We ran PBE on hexagonal Pd$_8$In$_3$Sb [P$\bar{6}$m2] and found that its average volume per atom is 17.2 Å^3/atom.
We ran PBEsol on hexagonal TaPbSe$_2$ [P$\bar{6}$m2] (-3% uniaxial strain along [11-20]) and found that its mean transverse normal strain is 0.630 %.
When monoclinic Cd$_3$Ga$_2$SiO$_8$ [Cm] is calculated with WC (remark: doubtful: it includes the strain energy of another functional's geometry), the formation energy per atom is -1.56 eV/atom.
We ran PBEsol on monoclinic In$_4$Ga$_2$P$_3$As$_3$ [Cm] (-2.25% uniaxial strain along [001]) and found that its average volume per atom is 24.6 Å^3/atom.
We ran PBE+D3(BJ) on hexagonal ordered WSe$_{0.5}$Te$_{1.5}$ [P$\bar{6}$m2] (P3m1 order with 15% unlike pairs) and found that its electron effective mass is 0.45 m₀.
We ran r2SCAN on rhombohedral ordered Hf$_{0.2}$Zr$_{0.8}$O$_2$ [R$\bar{3}$m] (at 5 GPa) and found that its theoretical E$_g$^dir is 4.311 eV.
When a sheet of SnTe is calculated with PBEsol, the formation energy per atom is -0.17 eV/atom.
When trigonal In$_2$Al$_5$BN$_8$ [P3m1] (at 1.5 GPa) is calculated with PBE, the relative volume variation is -0.847 %.
We ran r2SCAN+D3(BJ)-ATM on β-InSe (-1.5% biaxial strain in the (0001) plane) (remark: without LO-TO splitting) and found that its ω$_{max}$(Γ) is 234 cm^-1. Measurements on unstrained InSe (P63/mmc) find a highest zone-centre phonon of 227 cm⁻¹ (micro-Raman at room temperature).
When Bi [C2/m] is calculated with r2SCAN, the average volume per atom is 33.8 Å^3/atom. In the lab, Bi (R-3m) shows a volume of 34.99 Å³/atom (4 K, diffraction).
We ran PBE on orthorhombic Cs$_2$HgTe$_2$ [Pbam] and found that its theoretical band gap is 1.86 eV.
We ran MACE-MPA-0 (machine-learned potential) on orthorhombic ordered TaGa$_{0.5}$Al$_{0.5}$ [Cmmm] and found that its formation energy per atom is -0.17 eV/atom.